Formula & Symmetry & Case & Functional & Remark & Result & experimental value \\
\hline
Mg$_2$PbHgTe$_4$ & P3m1, #156 & - & HSE06 & - & formation energy from the elements -0.64 eV per atom & - \\
CsSrP & P4/nmm & - & DD-r²SCANH & - & calculated energy band gap 2.40 eV & - \\
YScAg$_4$ & C2/m, #12 & +1% isotropic strain within the (010) plane & r2SCAN & - & density of states within about 0.2 eV of the Fermi energy 0.387 states/eV per atom; E(ε) − E(0) 1.356 meV atom⁻¹; average in-plane stress (σ$_{xx}$ + σ$_{yy}$)/2 (tensile > 0) 1.118 GPa & - \\
B2 CoGa & - & - & r2SCAN & - & calculated density 9.287 g/cm^3; average nearest-neighbor distance 2.463 Å; cell parameter a 2.844 Å; mean bond length between the Co site and its 8 nearest neighbours 2.463 Å & a = 2.883 Å (diffraction) \\
Ga$_3$Al$_2$AsSb$_4$ & R3m, #160 & - & LDA & - & density of states within about 0.2 eV of the Fermi energy 0.040 states/eV per atom & - \\
Lu$_2$PdAg & P4/mmm, #123 & +1% axial strain in the [110] direction & HSE06 & - & E(ε) − E(0) 0.537 meV atom⁻¹; uniaxial stress (tension positive) 0.934 GPa & - \\
RbSnInBr$_4$Cl$_2$ & C2, #5 & (001) in-plane biaxial strain of -2.4%, no out-of-plane cell relaxation & r2SCAN & - & lowest zone-center optical phonon frequency (negative if imaginary) -29.62 1/cm; mean high-frequency relative permittivity 3.262; static refractive index n(0) averaged over directions 1.806 & - \\
Nb$_4$RuMo$_3$ & P4/mmm, #123 & - & PET-MAD-S 1.6 (machine-learned potential) & - & lowest zone-center optical phonon frequency (negative if imaginary) 60.04 1/cm & - \\
CoCuW$_2$P$_4$ & P$\bar{3}$m1, #164 & - & r2SCAN & - & e-ph resistivity at 300 K (I ∥ ab) 27.29 micro-ohm cm; c-axis ρ$_e$-ph at 300 K 90.66 micro-ohm cm; electron-phonon coupling parameter 0.402; electron MFP at 300 K 5.226 nm & - \\
YScCu$_2$Ga$_2$ & P$\bar{3}$m1, #164 & at a pressure of 3 GPa & PBEsol & without LO-TO splitting & highest optical phonon frequency at Γ 254 1/cm & - \\
Au$_2$GeTe$_3$ & Cmc2$_1$, #36 & in the unit cell of Au$_2$SiTe$_3$ & r²SCAN+D3(BJ) & - & lowest zone-center optical phonon frequency (negative if imaginary) 16.61 1/cm & - \\
L12 Ni3Fe & Pm-3m & -3% uniaxial strain along [110], other dimensions held & HSE06 & - & density of states within about 0.2 eV of the Fermi energy 0.202 states/eV per atom; spin polarisation in the vicinity of the Fermi level 3.39 %; maximum atom-resolved spin moment 3.550 μB; E(ε) − E(0) 12.29 meV atom⁻¹; uniaxial stress (tension positive) -11.83 GPa & unstrained Ni3Fe (Pm-3m): ordered moment 3 μB (for Fe, ordered alloy, approximate value, neutron scattering) \\
MgZn$_4$Se$_4$Te & Imm2, #44 & - & PET-MAD-S 1.6 (machine-learned potential) & - & lowest zone-center optical phonon frequency (negative if imaginary) 45.86 1/cm & - \\
A15 Nb$_3$Ir & - & - & r2SCAN & - & density of states within about 0.4 eV of the Fermi energy 0.680 states/eV per atom; maximum zone-centre phonon frequency ω$_{max}$ of the modelled cell 300.8 1/cm & - \\
CN & Pnnm, #58 & +2.4% isotropic strain within the (010) plane & PBEsol on HSE06 bands + spin-orbit coupling & - & orientation-averaged electron mobility at 300 K 48.69 cm²/Vs; average in-plane electron mobility at 300 K (strain plane) 30.95 cm²/Vs; electron mobility μ$_e$ normal to the strain plane at 300 K 84.17 cm²/Vs; μ$_h$ (300 K, directional average) 878.8 cm²/Vs; mean in-plane hole mobility at 300 K (plane of strain) 556.0 cm²/Vs; hole mobility μ$_h$ normal to the plane of strain at 300 K 1524 cm²/Vs & - \\
In$_2$Se$_5$S & P1, #1 & - & r²SCAN+D3(BJ) & - & maximum zone-centre phonon frequency ω$_{max}$ of the modelled cell 298.2 1/cm; excess enthalpy over a mechanical mixture of P1 InSe$_3$ and P1 InS$_3$ -4.842 meV atom⁻¹ & - \\
SrZn$_2$AlSi & Imm2, #44 & - & HSE06 & - & density of states within about 0.2 eV of the Fermi energy 0.182 states/eV per atom; Hill shear modulus 50.54 GPa; VRH-averaged elastic modulus E 119.3 GPa; ν$_{VRH}$ 0.180; longitudinal wave speed c$_L$ in a polycrystal 5.331 km/s; aggregate shear-wave velocity V$_S$ 3.329 km/s & - \\
Ca$_4$Po$_3$Te & Pm$\bar{3}$m, #221 & +1.2% isotropic strain within the (001) plane & PBEsol & doubtful & mean high-frequency relative permittivity 7.614; static refractive index n(0) averaged over directions 2.759 & - \\
Mg$_2$LaAs$_2$ & P$\bar{3}$m1, #164 & - & r2SCAN & - & formation energy from the elements -1.13 eV per atom & - \\
Ba$_2$MgS$_2$Br$_2$ & I4/mmm, #139 & +2% isotropic strain within the (100) plane & r2SCAN & - & atomic volume 30.3 Å3/atom & - \\
SrPtP & P-6m2 & - & PBEsol & - & room-temperature resistivity 28.3 micro-ohm cm & - \\
NbPtS$_3$Se & P3m1, #156 & - & SCAN+rVV10 & - & atomic volume 19.6 Å3/atom & - \\
TaCo2As2 & P-3m1 & on the lattice of TaCo2P2 & r2SCAN & without LO-TO splitting & highest optical phonon frequency at Γ 402 1/cm & - \\
RbTlPdF$_3$Br & Pm, #6 & (001) in-plane biaxial strain of +2%, no out-of-plane cell relaxation & GW (G0W0 from HSE06) & - & calculated direct gap E$_g$,dir 4.954 eV & - \\